DFT results

At the GW (G₀W₀@r²SCAN) level, gallium niobate (space group P2₁2₁2) shows a calculated band-gap energy of 3.6 eV. According to GW (G₀W₀@PBEsol), magnesium cyanamide (space group R3̄m) (under biaxial strain of -2% in the (0001) plane) has a calculated band-gap energy of 6.1 eV. At the optB88-vdW level, As1 Sc2 (space group P6̄2m) shows a calculated band-gap energy of 0.0 eV. At the HSE06 level, iridium oxide (space group P4₂/mnm) (uniaxial [100] strain of +2%) shows a calculated band-gap energy of 0.0 eV. In experiments on unstrained IrO2 (rutile, P42/mnm), the band gap is 0 eV (metallic, no gap). At the HSE06 level, Mo2 Ni1 Pt1 Ti8 (space group I4/mmm) (under biaxial strain of +0.75% in the (100) plane) shows a calculated band-gap energy of 0.0 eV. At the WC level, Ga1 Sn1 Zn2 Zr2 (space group P6̄m2) shows a calculated band-gap energy of 0.0 eV. According to r2SCAN, La2 P1 Te1 (space group P4/mmm) has a calculated band-gap energy of 0.0 eV. According to LDA, TiAuGa (space group F-43m) has a calculated band-gap energy of 0.6 eV. At the PBEsol+D3(BJ) level, Au1 P1 Sr2 (space group Fm3̄m) shows a calculated band-gap energy of 0.5 eV. According to PBE0, monoclinic hafnia (space group P2₁/c) (uniaxial [100] strain of -3.6%, laterally clamped) has a calculated band-gap energy of 6.4 eV. Experimentally, unstrained HfO2 (monoclinic, P21/c) has a band gap of 5.8 eV. At the r2SCAN level, Al2 As1 Bi1 (space group C222) shows a calculated band-gap energy of 1.0 eV. According to DD-r²SCANH, Ge1 Lu1 N1 O2 (space group Imma) has a calculated band-gap energy of 3.2 eV. At the GW (G₀W₀@r²SCAN) level, Al1 Ge1 Te3 (space group C2/m) shows a calculated band-gap energy of 1.8 eV. At the HSE06+D3 level, Br1 Hg1 I2 (space group P1) shows a calculated band-gap energy of 2.9 eV. At the M06 level, Ga2 S1 Se2 (space group Imm2) (biaxially strained by +2% in the (001) plane, cell otherwise fixed) shows a calculated band-gap energy of 2.9 eV. According to vdW-DF-cx, Al6 Ca1 Pd1 (space group P4/mmm) (biaxially strained by -2.4% in the (001) plane, cell otherwise fixed) has a calculated band-gap energy of 0.0 eV. According to AM05, zinc-blende SiGe (under biaxial strain of +2% in the (110) plane) has a calculated band-gap energy of 0.5 eV. Measurements on Si0.5Ge0.5 (alloy, amorphous) find an optical gap of 1.45 eV (film, hydrogenated a-Si,Ge:H, about 50 at.% Ge, glow discharge, Tauc plot). According to PBEsol, Pb1 Si9 (space group Imm2) has a calculated band-gap energy of 0.0 eV. According to HSEsol, Ir7In (space group Fm-3m) has a calculated band-gap energy of 0.0 eV. At the HSE06 level, As1 Ba4 Bi1 O8 (space group Cmmm) (uniaxial [100] strain of +0.75%) shows a calculated band-gap energy of 2.6 eV. At the HSEsol level, Ag3 Cs2 Na1 Rb2 S4 (space group Fmm2) (keeping the Cs₂Rb₂K₃NaS₄ lattice) shows a calculated band-gap energy of 1.6 eV. At the HSE06+D3(BJ) level, Ga1 In1 S3 (space group Cmc2₁) (uniaxial [100] strain of -2%) shows a calculated band-gap energy of 2.9 eV. Measurements on unstrained Ga1 In1 S3 (P61) find a band gap of 2.73 eV (imaging spectroscopic ellipsometry). According to HISS, orthorhombic copper germanium selenide (remark: doubtful) has a calculated band-gap energy of 0.3 eV. Experiment gives it a band gap of 0.78 eV. According to SCAN, Al1 N2 Sc1 (space group P4̄m2) (P = 1.5 GPa) has a calculated band-gap energy of 2.5 eV.